Simulation summary

ScCo$_3$B$_2$ in P6/mmm, hexagonal (under +2.25% shear between [11-20] and [0001]) was studied in LDA, where its density of states within about 0.2 eV of the Fermi level equals 0.505 states/eV per atom, its energy relative to the unstrained cell equals 2.521 meV/atom and its shear stress equals 3.714 GPa.
Within r²SCAN, MgTiN$_2$ in R-3m, rhombohedral is found to have a hole mass (harmonic mean over directions) of 0.405 m_e, a shear modulus (Hill average) of 170.0 GPa, a Young's modulus (Hill average) of 404.5 GPa, an elastic constant C11 of 499.8 GPa and an elastic constant C12 of 107.0 GPa.
CsRb$_2$CdF$_5$ in Immm, orthorhombic was studied in GGA-PBEsol, where its median energy of the optical transitions equals 13.47 eV.
SiSb4Se7 in P-3m1 was studied in r2SCAN+rVV10, where its formation energy equals -0.21 eV per atom.
Within HSE, Cs2N3I in P4/mbm (remark: doubtful: it includes the strain energy of another functional's geometry) is found to have a formation energy of -0.65 eV per atom.
Li$_2$CdSiS$_2$Se$_2$ in Cc, monoclinic (+0.75% biaxial strain parallel to (001)) was studied in HSE, where its calculated smallest direct gap equals 2.993 eV.
KMg$_4$PAs$_2$ in P4/mmm, tetragonal (at 2 GPa) was studied in GW (G0W0@r2SCAN), where its calculated smallest direct gap equals 2.086 eV.
When unstrained TiAl2 (Cmmm) is measured, the volume is 16.09 Å³/atom (diffraction). TiAl2 in I41/amd (+1.5% biaxial strain in the (001) plane) was studied in PET-OMAD-S (machine-learned potential), where its volume equals 15.9 Å³ per atom.
SiSn in P6$_3$mc, hexagonal (biaxially strained by +3% in the (0001) plane, cell otherwise fixed) was studied in WC, where its energy relative to the unstrained cell equals 21.63 meV/atom and its mean in-plane stress, positive in tension equals 3.898 GPa.
Within MACE-MPA-0 (machine-learned potential), Ni$_7$Pd$_2$ in P-62m, hexagonal is found to have a lowest optical phonon at the zone centre (negative if imaginary) of 48.08 cm⁻¹.
Within GLLB-SC, Al$_2$TiO$_5$ in Pnnm, orthorhombic (+2% biaxial strain parallel to (010)) is found to have a calculated smallest direct gap of 6.318 eV.
Cu$_2$ZrTe$_3$ in P2$_1$/m, monoclinic was studied in r2SCAN+D3(BJ), where its density equals 6.483 g/cm³, its mean distance to the nearest neighbour equals 2.644 Å, its lattice constant a equals 7.555 Å, its lattice constant b equals 3.981 Å, its lattice constant c equals 10.57 Å and its β of the conventional cell equals 104.4 °.